Zr4O4TeS3 [I4mm, No. 107] by rev-vdW-DF2 => calculated smallest direct gap 0.947 eV
NaInSbH [P63mc] by HSE => calculated smallest direct gap 1.489 eV
zinc metasilicate (ZnSiO3) [Cmcm, No. 63] by PBE0 => calculated smallest direct gap 5.848 eV, median energy of the optical transitions 14.65 eV
beta-trilithium tantalate, pressure: 2.5 GPa by HSE => calculated smallest direct gap 6.203 eV [lab value: Li3TaO4 (C2/c) at ambient pressure: smallest direct gap = 4.85 eV (diffuse reflectance)]
C7H5IO2 [P21], at 4.5 GPa by HSE06+D3(BJ) => calculated smallest direct gap 2.534 eV, hole mass (harmonic mean over directions) 1.087 m_e
Cs2NaScCl6 double perovskite [Fm-3m], -2% biaxial strain in the (001) plane by r²SCAN => calculated smallest direct gap 4.370 eV
SnBe2GeAs4 [I-4, No. 82] by HSE => calculated smallest direct gap 1.642 eV
W3MoS7Te [P3m1, No. 156] by HSE06+D3(BJ) => calculated smallest direct gap 1.539 eV
thortveitite-type scandium pyrosilicate, pressure: 10 GPa by evGW0@r²SCAN => calculated smallest direct gap 8.184 eV, median energy of the optical transitions 14.24 eV
YbLaSe2S [Cmc21, No. 36], ε_[010] = +1.5%, uniaxial by HSE (remark: 4f levels left out) => calculated smallest direct gap 1.751 eV, energy relative to the unstrained cell 1.106 meV/atom, uniaxial stress, positive in tension 0.945 GPa
magnesium monosulfide (MgS) [P63mc, No. 186], starting from the P63mc structure by SCAN0 => calculated smallest direct gap 5.675 eV
Ga4B3As7 [R3, No. 146] by HSE => calculated smallest direct gap 2.594 eV